GGA-PBE run on BaMnCu9P4 (space group C2/m, #12) finished: volume = 14.7 Å³ per atom
GGA-PBE run on Fe3Co (space group R-3m, #166), -0.5% uniaxial strain along [11-20] finished: volume = 10.8 Å³ per atom
GGA-PBEsol run on InGaAs2 (space group P3m1), +1.5% biaxial strain in the (11-20) plane finished: volume = 26.0 Å³ per atom
PET-MAD-S 1.6 (machine-learned potential) run on VWO5 (space group I4mm, #107), at 6 GPa finished: volume = 15.7 Å³ per atom
PBE+U run on SrPbTi2O6 (space group I4mm) finished: volume = 12.7 Å³ per atom
PET-MAD-S 1.6 (machine-learned potential) run on Ta2Br (space group C2/m, #12) finished: volume = 18.7 Å³ per atom
GGA-PBEsol run on Pb2TiBiO6 (space group Fm-3m, #225), at 4 GPa finished: volume = 13.6 Å³ per atom
r²SCAN run on Y2InGaS6 (space group P-6m2, #187), at 1.5 GPa finished: volume = 23.3 Å³ per atom
MACE-MPA-0 (machine-learned potential) run on NbCo2 (space group P6422), at 4.5 GPa finished: volume = 12.9 Å³ per atom; vs expt.: NbCo2 (Fd-3m) at ambient pressure: volume = 12.95 Å³/atom (diffraction)
GGA-PBE run on SrPbZr2O6 (space group P4/mmm, #123) finished: volume = 14.6 Å³ per atom
LDA run on zirconium dioxide (ZrO2) (space group P4_2/nmc, #137), +3% uniaxial strain along [110] finished: volume = 11.0 Å³ per atom; vs expt.: unstrained ZrO2 (P42/nmc): volume = 11.13 Å³/atom (diffraction)
GGA-PBEsol run on Fe3Co4Pt (space group Cmmm), -2.4% uniaxial strain along [001] finished: volume = 11.6 Å³ per atom
rigid-ion Morse (force field) run on Ti3GeO8 (space group Cmmm, #65), -1.2% biaxial strain in the (010) plane finished: volume = 10.0 Å³ per atom
LDA run on NbTiSiGe (space group Pm, #6) finished: volume = 15.1 Å³ per atom
EAM (force field) run on Fe2PtNi5 (space group Pmmm, #47), -3.6% biaxial strain in the (100) plane finished: volume = 11.0 Å³ per atom
r²SCAN run on stannite silver zinc tin sulfide finished: volume = 22.9 Å³ per atom